{"formula": "RuCo₅ intermetallic", "sg": "Cmmm", "xc": "GGA-PBEsol", "remark": "doubtful", "largest local spin magnetic moment μ_spin [μB]": 1.227}
{"formula": "potassium iron oxide K₃FeO₄", "sg": "I4/mmm", "xc": "GGA-PBEsol", "largest local spin magnetic moment μ_spin [μB]": 2.893}
{"formula": "Ba₂TbSbO₆", "sg": "Fm3̄m", "xc": "GGA-PBEsol", "largest local spin magnetic moment μ_spin [μB]": 5.785}
{"formula": "LaCrCl₂F₄", "sg": "I4/mmm", "case": "under biaxial strain of +2% in the (001) plane, other dimensions fixed", "xc": "HSE12s", "largest local spin magnetic moment μ_spin [μB]": 2.905}
{"formula": "Ca₂CrSbO₆", "sg": "C2/m", "case": "↑↑ spin arrangement", "xc": "HSE06 hybrid DFT", "largest local spin magnetic moment μ_spin [μB]": 2.829, "lab value": "Ca2CrSbO6 (P21/c): ordered moment 2.6 μB (for Cr, low-temperature neutron powder diffraction)"}
{"formula": "calcium nickel oxide Ca₃NiO₄", "sg": "R3̄c", "xc": "r2SCAN meta-GGA", "largest local spin magnetic moment μ_spin [μB]": 1.369}
{"formula": "MoClI₃", "sg": "P6₃mc", "case": "fixed HfClI₃ cell", "xc": "DFT-LDA", "largest local spin magnetic moment μ_spin [μB]": 1.403}
{"formula": "RhFeNi2O6", "sg": "R3", "case": "R3 order with 50% unlike pairs", "xc": "HSE06 hybrid DFT", "remark": "doubtful", "largest local spin magnetic moment μ_spin [μB]": 4.201}
{"formula": "CuF3", "sg": "C2/m", "xc": "PBEsol+D3", "largest local spin magnetic moment μ_spin [μB]": 1.061}
{"formula": "sodium nickel oxide Na₃NiO₂", "sg": "P4₂/mnm", "xc": "rSCAN", "largest local spin magnetic moment μ_spin [μB]": 0.851}
{"formula": "CsKMoOF₅", "sg": "Imm2", "case": "biaxial ε∥ = -1%, (010) plane", "xc": "GGA-PBEsol", "largest local spin magnetic moment μ_spin [μB]": 0.849, "elastic strain energy [meV/atom]": 0.618, "mean in-plane stress (negative in compression) [GPa]": -0.186}
{"formula": "barium copper tin fluoride BaCuSnF₆", "sg": "C2", "xc": "PBEsol+U", "largest local spin magnetic moment μ_spin [μB]": 0.773}
{"formula": "Y2CoWO6", "sg": "R-3", "xc": "r²SCAN-L", "largest local spin magnetic moment μ_spin [μB]": 1.849}
{"formula": "NpSeO₅", "case": "atomically thin sheet", "xc": "HISS", "largest local spin magnetic moment μ_spin [μB]": 0.795}
{"formula": "Sr₂CuN₂O₈", "sg": "C2/m", "xc": "HSE06 hybrid DFT", "largest local spin magnetic moment μ_spin [μB]": 0.701}
{"formula": "C4H16Cl4FeN2", "sg": "P21/c", "xc": "LDA+U", "largest local spin magnetic moment μ_spin [μB]": 3.615}
{"formula": "CaNiPt₃S₅O₃", "sg": "Cm", "xc": "r²SCAN+rVV10", "remark": "not the ground state", "largest local spin magnetic moment μ_spin [μB]": 1.442}
{"formula": "cadmium iron mercury telluride Cd₂FeHgTe₄", "sg": "Pmm2", "case": "under uniaxial strain of +1.5% in the [010] direction", "xc": "HSE06 hybrid DFT", "largest local spin magnetic moment μ_spin [μB]": 3.637, "elastic strain energy [meV/atom]": 1.010, "uniaxial stress (+ tensile, − compressive) [GPa]": 0.637}
{"formula": "NiGeO₃", "sg": "R32", "case": "R32 atomic arrangement with 88% mixed pairs", "xc": "HSE06 hybrid DFT", "remark": "not the ground state", "largest local spin magnetic moment μ_spin [μB]": 1.728, "E − E(R3̄ order, 25% unlike pairs) [meV/atom]": 72.47}
{"formula": "barium europium antimonide Ba₂EuSb₂", "sg": "P3̄m1", "xc": "HSE06 hybrid DFT", "largest local spin magnetic moment μ_spin [μB]": 6.745}
{"formula": "TlCrO₂Cl₂", "sg": "Pmm2", "case": "AFM, alternating (001) planes", "xc": "rVV10", "largest local spin magnetic moment μ_spin [μB]": 2.522, "E − E(FM start) [meV per Cr atom]": -0.58}
{"formula": "Mo2Ta2S5Te3", "sg": "P3m1", "xc": "HISS", "largest local spin magnetic moment μ_spin [μB]": 0.509}
{"formula": "SrPbLa₂CoTe₂O₁₂", "sg": "R3", "case": "fixed BaSrLa₂CoTe₂O₁₂ cell", "xc": "GGA-PBEsol", "largest local spin magnetic moment μ_spin [μB]": 2.505}
{"formula": "iron tin fluoride Fe₇Sn₇F₃₄", "sg": "C2/m", "case": "fixed Fe₇Pb₇F₃₄ cell", "xc": "GGA-PBEsol", "largest local spin magnetic moment μ_spin [μB]": 3.941}